Computed values

stishovite (SiO2) by HSE06@PBE -> calculated band gap 7.17 eV [experiment: optical gap 8.75 eV (single crystal, 290 K, optical absorption threshold)]
Hf2ZrSe4Te2 (C2/m), sheet, 1 layer by PBE+D3(BJ) -> work function 4.90 eV
HfZrTa2Nb2V2C8 (R3m, No. 160) by GGA-PBE (remark: doubtful: it includes the strain energy of another functional's geometry) -> formation energy -0.65 eV/atom
TiH2, (101) thin film, about 8 Å thick, with Cl for the outermost H by GGA-PBEsol -> height between the outermost atoms 8.461 Å, distance from a replaced site to the nearest atom of the rest of the film 2.393 Å
GeSi2C2Sn (P3m1, No. 156) by DFT-LDA -> density of states within about 0.4 eV of the Fermi level 0.135 states/eV per atom
(0001) hcp Hf surface, 17.7 Å film by WC -> density of states within about 0.2 eV of the Fermi level 1.062 states/eV per atom
CdCl2 (R-3m), sheet, 2 layers by r²SCAN+D4 -> electron affinity 3.88 eV
Pt6Au5Zn (P-6m2, No. 187) by GGA-PBEsol -> density of states within about 0.4 eV of the Fermi level 0.527 states/eV per atom
GeSi2N4 (P21/m), neutral Ge vacancy, 28-atom cell by GGA-PBE -> net spin moment of the cell 3.963 μB
Cu4NH (P-42m, No. 111), neutral H monovacancy, under +1.2% of biaxial strain in the (001) plane, 24-atom cell by DFT-LDA (remark: doubtful) -> net spin moment of the cell 0.001 μB, largest spin moment on one atom 0.000 μB
(11-20) Cd2SeTe surface (R3m, No. 160), 8.9 Å film by HSE06@PBE -> calculated smallest direct gap 2.066 eV
PbSeO3 (P2_1/m, No. 11), 2D sheet, 3 layers by rVV10 -> ionization potential 5.99 eV
WPI (P6_3mc, No. 186) by PBE+D3(BJ) -> volume 20.0 Å³/atom
α-TiNBr (Pmmn, No. 59), neutral H interstitial, 24-atom cell, from the pure elements by PBE+D3(BJ) -> formation energy 0.28 eV
CdInAlO4 (R3m), Ag substituting for Cd, 1 in 4 by DFT-LDA -> net spin moment of the cell 1 μB, largest spin moment on one atom 0.307 μB
PTeAsSe2 (Cm, No. 8), 2D sheet, 1 layer by DFT-LDA (remark: doubtful: the k-points may have missed a band edge, or a crossing of bands) -> ionization potential 4.69 eV